* UTaC₂ in P6₃/mmc: DFT-r2SCAN volume 12.9 Å³ per atom
* YHfN2 in R-3m: DFT-r2SCAN volume 12.9 Å³ per atom
* La2BC in C2/m: DFT-PBEsol volume 22.6 Å³ per atom
* BiTe₂ in P-3m1: DFT-r2SCAN volume 33.9 Å³ per atom
* CsMg₅H₁₁ in P2₁: r2SCAN+rVV10 volume 12.2 Å³ per atom
* Pb₂UO₅ in C2/c: HSE06+D3 volume 16.1 Å³ per atom
* ScTiN₂ in P4/nmm: DFT-r2SCAN volume 10.4 Å³ per atom
* TlCu18In8Ga9O36 in P-3m1: r2SCANh volume 12.2 Å³ per atom
* Ir2Si in P2/m: DFT-r2SCAN volume 13.5 Å³ per atom
* Zn₁₄InGa₃O₂₀ in Pm: DFT-r2SCAN volume 11.6 Å³ per atom
* Ni₂Au₃Zn₂Ga in P4/mmm: DFT-r2SCAN volume 14.2 Å³ per atom
* CsSc₁₃Ti₆S₃₂ in P2/m: r2SCAN+rVV10 volume 24.8 Å³ per atom
* Mg₁₅NiSi₁₆As₃₂ in P2: DFT-r2SCAN volume 23.2 Å³ per atom
* Ca₂RuO₄ in Pbca: DFT-r2SCAN volume 12.7 Å³ per atom [observed: volume 12.69 Å³/atom (diffraction)]
* InGaTe₂ in P2₁/c: r2SCAN+rVV10 volume 33.0 Å³ per atom
* Li₁₂O₄ICl₃ in Im-3m: DFT-r2SCAN volume 12.1 Å³ per atom
* SnB₆ in P3m1: DFT-r2SCAN volume 11.4 Å³ per atom
* Ir2Ga2Sn in P-4c2: DFT-r2SCAN volume 17.1 Å³ per atom
* ReAu2AlSi in P4/nmm: DFT-r2SCAN volume 15.1 Å³ per atom
* K₄ZnSe₃ in P2₁/m: r2SCAN+rVV10 volume 32.9 Å³ per atom
* Mg3Al6Mo4Se6S14 in P3: r2SCAN+rVV10 volume 21.0 Å³ per atom
* TiTa₂N₄ in R-3m: DFT-r2SCAN volume 10.1 Å³ per atom
* Cs2SnTe4 in C2/m: r2SCAN+rVV10 volume 45.0 Å³ per atom
* MgCoMnGeO₆ in R3: DFT-HSE06 volume 9.7 Å³ per atom